Computed values

non-SCC DFTB (tight binding) run on SiO₂ (silicon dioxide) (space group No. 19), +0.75% biaxial strain in the (100) plane finished: V/N = 13.8 Å³ per atom [experiment: unstrained SiO2 (P212121): volume = 15.57 Å³/atom (diffraction)]
r²SCAN run on Ti3TaNb4Ru8 (space group P4mm), +1% biaxial strain in the (100) plane finished: V/N = 15.5 Å³ per atom
PET-OMat-S (machine-learned potential) run on Ru3Ir2Co (space group C2/m) finished: V/N = 13.5 Å³ per atom
PBEsol run on ZrSnSi₂O₈ (space group No. 6) finished: V/N = 10.1 Å³ per atom